{"formula": "CdCl2", "sg": "P-3m1", "xc": "r2SCAN+D3(BJ)", "average volume per atom [A^3/atom]": 25, "observed": "CdCl2 (R-3m): volume = 24.94 Å³/atom (diffraction)"}
{"formula": "cubic perovskite CsSrF3", "xc": "PBE", "average volume per atom [A^3/atom]": 22}
{"formula": "ordered In0.25Ga0.75S", "sg": "P3m1", "case": "+3% uniaxial strain along [1-100]", "xc": "MACE-MPA-0+D3(BJ) (machine-learned potential)", "average volume per atom [A^3/atom]": 23}
{"formula": "ordered Hf0.5Zr0.5O2", "sg": "R-3m", "xc": "SevenNet-l3i5 (machine-learned potential)", "average volume per atom [A^3/atom]": 11}
{"formula": "ScInSi2O7", "sg": "C2", "case": "-1% biaxial strain in the (001) plane", "xc": "PBEsol", "average volume per atom [A^3/atom]": 12}
{"formula": "TaNiAl2", "sg": "I4/mmm", "xc": "EAM (force field)", "remark": "doubtful: it relaxed to a cell whose proportions differ from the given one's by over 8%", "average volume per atom [A^3/atom]": 16}
{"formula": "cubic CaHfO3", "xc": "PET-OMAD-S (machine-learned potential)", "average volume per atom [A^3/atom]": 13}
{"formula": "NiAs-type CrSb", "xc": "PBE", "average volume per atom [A^3/atom]": 20, "observed": "volume = 19.88 Å³/atom (diffraction)"}